DFT results

Q: What does r2SCAN+rVV10 give for cesium barium sulfide (Cs2Ba5S2) (#164)?
A: The magnetization M is 0.28 μ_B/atom.

Task: estimate the hybrid DFT (HSE06) result for beryllium diphosphide (#141).
Answer: calculated lowest direct bandgap 0.41 eV

Task: estimate the r2SCAN+rVV10 result for TlBi15O8F32 (#1).
Answer: mean atomic volume 13.6 Å³ per atom

Task: estimate the r2SCAN+rVV10 result for the SrLu2Ga2OS6(2-1-11) surface (#149).
Answer: surface energy σ 0.64 J/m^2

Q: What does DFT (r2SCAN) give for BeHf5N3 (P3m1)?
A: The rigidity modulus is 132 GPa and the tensile modulus is 323 GPa.

Task: estimate the a hybrid's calculation of manganese's light (HSE06 ΔSCF on r2SCAN+U's structure, scaled to measurement) result for MgHf(BO3)2 (#148).
Answer: luminescence energy of divalent manganese 1.96 eV

Q: What does r2SCAN+rVV10 give for thallous thiocarbonate (#15)?
A: The rigidity modulus is 8 GPa and the tensile modulus is 22 GPa.

Q: What does hybrid DFT (HSE06) give for tetrafluoroethene (#14)?
A: The calculated lowest direct bandgap is 6.66 eV.

Task: estimate the r2SCAN+U result for magnesium cadmium nickel oxide (Mg5Cd2NiO8) (#123).
Answer: magnetization M 0.00 μ_B/atom

Task: estimate the DFT (r2SCAN) result for calcium dioxide (#140).
Answer: rigidity modulus 64 GPa and tensile modulus 163 GPa

Task: estimate the DFT (r2SCAN) result for the Er-Ni-Pt-Pb compound ErNi6Pt24Pb (#123).
Answer: crystal density 18.60 g/cm3, E_compound − E_competing phases 43 meV/atom and N(EF) 0.90 per eV per atom

Q: What does DFT (r2SCAN) give for the (01-12) facet of Ti-Nb-Ru compound Ti3Nb2Ru2 (#166)?
A: The work function is 3.37 eV.

Q: What does DFT (r2SCAN) give for Y2ScInN4 (P2/c)?
A: The rigidity modulus is 110 GPa and the tensile modulus is 275 GPa.

Q: What does hybrid DFT (HSE06) give for Bi4Nb4O15Cl2 (#2)?
A: The calculated energy band gap is 3.49 eV.

Task: estimate the DFT (r2SCAN) result for LiNb6In2B3Bi2 (P-3m1).
Answer: enthalpy of formation -0.40 eV/atom

Task: estimate the DFT (r2SCAN) result for ThSn2GeO8 (I-42m).
Answer: enthalpy of formation -2.31 eV/atom

Task: estimate the DFT (r2SCAN) result for PdGe2 (Fm-3m).
Answer: magnetization M 0.00 μ_B/atom

Q: What does DFT (r2SCAN) give for the (011) facet of calcium palladium arsenide (CaPd2As2) (#56)?
A: The surface energy σ is 0.73 J/m^2.

Q: What does r2SCAN+rVV10 give for sodium silver telluride (Na7AgTe4) (#137)?
A: The rigidity modulus is 12 GPa and the tensile modulus is 32 GPa.

Q: What does DFT (r2SCAN) give for the W-Rh compound WRh (#51)?
A: The transport spin polarization (negative if minority spins dominate) is 0.00 %, the min. plasma freq. over all directions is 6.29 eV, the ωp (maximum over directions) is 7.41 eV, the ρ × λ is 6.9 10⁻¹⁶ Ω m², the resistivity–mean free path product along the most favorable axis is 5.8 10⁻¹⁶ Ω m² and the ρ0λ along the worst transport axis is 8.1 10⁻¹⁶ Ω m².

Task: estimate the DFT (r2SCAN) result for Ba4PbMo5O10F20 (#1).
Answer: mean atomic volume 14.6 Å³ per atom

Task: estimate the DFT (r2SCAN) result for thallium magnesium indium sulfide (TlMg4In7S16) (#10).
Answer: enthalpy of formation -0.98 eV/atom

Task: estimate the DFT (r2SCAN) result for HfTa2B2C2 (#187).
Answer: enthalpy of formation -0.82 eV/atom

Q: What does hybrid DFT (HSE06) give for scandium indium oxide (ScInO3) (#148)?
A: The enthalpy of formation is -2.65 eV/atom.

Q: What does DFT (r2SCAN) give for calcium gold silicide (Ca2AuSi3) (#191)?
A: The bulk modulus B0 is 76 GPa.

Task: estimate the r2SCAN+rVV10 result for Cs2LiAlAsP (#12).
Answer: magnetization M 0.00 μ_B/atom

Q: What does DFT (r2SCAN) give for promethium aluminum oxide (PmAlO3) (#140)?
A: The mean atomic volume is 10.4 Å³ per atom.

Q: What does the study of adsorption in HSE06 (starting from r2SCAN+rVV10's structures) give for the Ba12Mg2ZrAs8Te4(100) surface (#3)?
A: The E_ads(S) from HSE06 is -1.19 eV.

Q: What does r2SCAN+D4 give for Ti3Te7 (Pmmn)?
A: The mean atomic volume is 28.6 Å³ per atom.

Q: What does r2SCAN+U+V (U and V by linear response) give for lithium manganese nitride (Li17MnN6) (#47) (element: Mn)?
A: The maximum local magnetic moment (r2SCAN+U+V) is 3.58 μ_B.

Task: estimate the DFT (r2SCAN) result for bismuth orthotantalate (#15).
Answer: mean atomic volume 13.2 Å³ per atom
Measurements on BiTaO4 (Pnna) find a volume of 13.72 Å³/atom (diffraction).

Task: estimate the DFT (r2SCAN) result for the Ir-Be-Zn compound Ir2Be2Zn (#127).
Answer: enthalpy of formation -0.48 eV/atom